DFT results

With RS-DDH, we obtain for a Ni substitutional on Cu in chalcopyrite copper aluminium diselenide (1 in 16) a theoretical widest gap near the Fermi level of 2.119 eV, a theoretical gap between filled and empty levels of 2.119 eV, a net spin moment of the cell of 1 μB and a largest spin moment on one atom of 0.929 μB. Measurements on undoped CuAlSe2 (I-42d) find a band gap of 2.5 eV (optical absorption and thermoreflectance).